gamma-Si₃N₄ (Fd3̄m, no. 227), +4.5% uniaxial strain parallel to [111] by DFT-PBEsol => volume 8.6 Å³/atom [observed: unstrained Si3N4 (P63/m): volume = 10.40 Å³/atom (295 K, diffraction)]
tetragonal SiS2 (I-42d), +1.6% biaxial strain in the (110) plane by DFT (r2SCAN) => volume 22.7 Å³/atom [observed: unstrained SiS2 (I-42d): volume = 21.34 Å³/atom (diffraction)]
KScSe2 (R-3m) by DFT (r2SCAN) => volume 26.1 Å³/atom
hexagonal CdTe, -1% uniaxial strain parallel to [0001] by SCAN => volume 34.7 Å³/atom [observed: unstrained CdTe (F-43m): volume = 34.01 Å³/atom (diffraction)]
TiHfSSe₃ (P3m1, no. 156), under 0.5 GPa by rVV10 => volume 23.1 Å³/atom
Y₆NbO₁₂ (R3̄, no. 148) by hybrid DFT (HSE06) => volume 13.4 Å³/atom
WC-type ZrTe, biaxially strained by +2.4% in the (101̄0) plane by DFT (r2SCAN) => volume 24.9 Å³/atom [observed: unstrained ZrTe (P-6m2): volume = 23.68 Å³/atom (diffraction)]
KRuSe₂ (R3m, no. 160) by PET-OMat-S (machine-learned potential) => volume 23.7 Å³/atom
LaScNi₂Sn₂ (P3̄m1, no. 164) by HISS+SOC => volume 20.7 Å³/atom
Cd2Zr3O8 (C2/m) by DFT (r2SCAN) => volume 14.2 Å³/atom
HgIn2Se2 (R-3m) by hybrid DFT (HSE06) => volume 34.9 Å³/atom
HfPtPdCu (I4̄m2, no. 119), biaxially strained by +2.4% in the (001) plane by r2SCAN+SOC => volume 15.6 Å³/atom
Pb3O4 (Pbam), +4.5% uniaxial strain along [010] by r2SCAN+rVV10 => volume 16.9 Å³/atom [observed: unstrained Pb3O4 (P42/mbc): volume = 18.20 Å³/atom (293 K, diffraction)]
CaYIr₃Rh (R3m, no. 160) by DFT (r2SCAN) => volume 17.7 Å³/atom
IrCu₂Al₃ (Cmmm, no. 65) by optB86b-vdW => volume 13.3 Å³/atom
In₆WO₁₂ (R3̄, no. 148), biaxially strained by +1.5% in the (0001) plane by DFT (r2SCAN) => volume 12.5 Å³/atom [observed: unstrained In6WO12 (R-3): volume = 12.19 Å³/atom (diffraction)]
ScP (P6₃/mmc, no. 194) by DFT (r2SCAN) => volume 19.1 Å³/atom [observed: ScP (Fm-3m): volume = 18.74 Å³/atom (diffraction)]
Rh2Cu3 (R-3m), +1.5% biaxial strain in the (0001) plane by DFT (r2SCAN) => volume 12.8 Å³/atom
Mg₃ZnSe₄ (R3̄m, no. 166), under 7.5 GPa by mBEEF => volume 18.2 Å³/atom
HfPtZn₂ (Fm3̄m, no. 225) by DFT (LDA) => volume 14.5 Å³/atom
Mg3Rh2Ni (Cmmm) by PET-OMat-S (machine-learned potential) => volume 14.8 Å³/atom
rock-salt MgSe, -1% uniaxial strain parallel to [111] by DFT-PBEsol => volume 20.1 Å³/atom
ReFeB₂ (Amm2, no. 38) by hybrid DFT (HSE06) (remark: doubtful) => volume 9.3 Å³/atom
BaSnF₆ (Fm3̄m, no. 225), biaxially strained by -1.6% in the (001) plane by DFT (r2SCAN) => volume 23.0 Å³/atom